Computed values

compound & space group & case & functional & remark & result & observed \\
\hline
Mg6MnO8 & Fm-3m & - & GGA-PBEsol & doubtful & hole eff. mass (directional harmonic avg.) 5.639 m0 & - \\
rhombohedral LiScO2 & No. 166 & - & GGA-PBEsol & - & hole eff. mass (directional harmonic avg.) 1.120 m0 & - \\
orthorhombic Ba4SbI5 & No. 71 & - & r²SCAN & doubtful & hole eff. mass (directional harmonic avg.) 0.767 m0 & - \\
orthorhombic Na3PO4 & No. 62 & - & r²SCAN & doubtful & hole eff. mass (directional harmonic avg.) 6.883 m0 & - \\
triclinic Cu2ZnCdGa2S6 & No. 1 & +2.4% biaxial strain in the (001) plane, other dimensions held & GGA-PBEsol & doubtful: the gap is so narrow that the bands may be inverted & hole eff. mass (directional harmonic avg.) 0.255 m0 & - \\
tetragonal Cs3Au2I & No. 123 & - & vdW-DF2 & - & hole eff. mass (directional harmonic avg.) 0.464 m0; Hill-averaged shear modulus GH 6.92 GPa; Hill Young's modulus EH 17.51 GPa; single-crystal elastic constant C11 23.07 GPa; single-crystal elastic constant C12 7.28 GPa & - \\
tetragonal KNaTl2Cl8 & No. 82 & -2% uniaxial strain along [100] & GGA-PBEsol & doubtful & hole eff. mass (directional harmonic avg.) 2.024 m0 & - \\
monoclinic Cd3Mg2Se3TeS & No. 8 & - & GGA-PBEsol & - & hole eff. mass (directional harmonic avg.) 0.486 m0 & - \\
Li6PO5Br & F-43m & +0.5% biaxial strain in the (001) plane & r²SCAN & doubtful & hole eff. mass (directional harmonic avg.) 2.730 m0 & - \\
triclinic C18H18Br2N2O2 & No. 2 & at 1 GPa & rVV10 & - & hole eff. mass (directional harmonic avg.) 2.495 m0 & - \\
monoclinic BaSrBi4O12 & No. 12 & +1.6% biaxial strain in the (001) plane, other dimensions held & optPBE-vdW & - & hole eff. mass (directional harmonic avg.) 4.244 m0 & - \\
monoclinic Cu2TiS3 & No. 9 & - & GGA-PBEsol & - & hole eff. mass (directional harmonic avg.) 0.723 m0 & - \\
β-Li3N & P63/mmc & - & BLYP & - & hole eff. mass (directional harmonic avg.) 1.070 m0 & - \\
δ-GaSe & No. 186 & +3% shear strain between [1-100] and [11-20] & rev-vdW-DF2 & - & hole eff. mass (directional harmonic avg.) 0.192 m0; total energy per atom referenced to zero strain 2.353 meV atom⁻¹; τ_shear 1.014 GPa & GaSe (P63mc): hole mass = 1.33 m_e (film, 2 layers, in the basal plane, room-temperature ARPES) \\
PbHfSiO5 & C2/c & -0.75% biaxial strain in the (100) plane & GGA-PBEsol & - & hole eff. mass (directional harmonic avg.) 1.108 m0; total energy per atom referenced to zero strain 1.710 meV atom⁻¹; mean in-plane stress σ∥ (positive = tensile) -2.400 GPa & - \\
rhombohedral Sc2In2AlN5 & No. 166 & R-3m order with 25% unlike pairs & r²SCAN & - & hole eff. mass (directional harmonic avg.) 0.755 m0; energy per atom referenced to the R-3m-ordered phase with 0% unlike pairs 11.02 meV atom⁻¹ & - \\
tetragonal Na2CdGeS4 & No. 121 & - & AM05 & - & hole eff. mass (directional harmonic avg.) 1.443 m0 & - \\
FrKLaAgCl6 & F-43m & - & r²SCAN & - & hole eff. mass (directional harmonic avg.) 0.939 m0; median optical transition energy 9.382 eV & - \\
tetragonal CsK2MnO4 & No. 121 & - & GGA-PBEsol & doubtful & hole eff. mass (directional harmonic avg.) 6.117 m0 & - \\
rhombohedral LaAlSe3 & No. 167 & - & PBEsol+D3 & - & hole eff. mass (directional harmonic avg.) 0.306 m0 & - \\
triclinic C40H42 & No. 2 & at 1 GPa & rVV10 & doubtful & hole eff. mass (directional harmonic avg.) 2.851 m0 & - \\
C24H20Si & P-421c & +0.5% biaxial strain in the (110) plane & r2SCAN+D3(BJ) & - & hole eff. mass (directional harmonic avg.) 2.705 m0; total energy per atom referenced to zero strain 0.031 meV atom⁻¹; mean in-plane stress σ∥ (positive = tensile) 0.077 GPa & - \\
tetragonal Fr2AsOF5 & No. 107 & -1.6% uniaxial strain along [110] & GGA-PBEsol & doubtful & hole eff. mass (directional harmonic avg.) 2.415 m0 & - \\
hexagonal MoSe2 & No. 187 & at 4 GPa & GGA-PBEsol & - & hole eff. mass (directional harmonic avg.) 0.968 m0 & MoSe2 (phase not stated): hole mass = 0.75 m_e (monolayer, spin-resolved, heavier of two spin-split valence bands) \\
rhombohedral MgHg2ZnS4 & No. 160 & - & SCAN+rVV10 & - & hole eff. mass (directional harmonic avg.) 0.284 m0 & - \\
cubic K3NaNb4O12 & No. 229 & -1.2% biaxial strain in the (111) plane & GGA-PBEsol & doubtful: the result may have an error that comes from the set-up or the analysis & hole eff. mass (directional harmonic avg.) 1.464 m0 & - \\
tetragonal AgHg2GaS4 & No. 121 & - & DFT-LDA & doubtful: the gap is so narrow that the bands may be inverted & hole eff. mass (directional harmonic avg.) 0.136 m0 & - \\
orthorhombic BaSr2CaS4 & No. 65 & - & GGA-PBEsol & - & hole eff. mass (directional harmonic avg.) 0.503 m0 & - \\
LuCr2AlO6 & R3 & - & GGA-PBEsol & doubtful & hole eff. mass (directional harmonic avg.) 4.129 m0 & - \\
monoclinic Si3Ge4 & No. 12 & - & r²SCAN & - & hole eff. mass (directional harmonic avg.) 0.147 m0 & - \\
rhombohedral AgBC4PN3 & No. 160 & - & vdW-DF3-opt1 & doubtful & hole eff. mass (directional harmonic avg.) 2.385 m0 & - \\
rhombohedral Mg2LaTaO6 & No. 148 & +3% uniaxial strain along [11-20] & N12 & doubtful & hole eff. mass (directional harmonic avg.) 2.871 m0 & - \\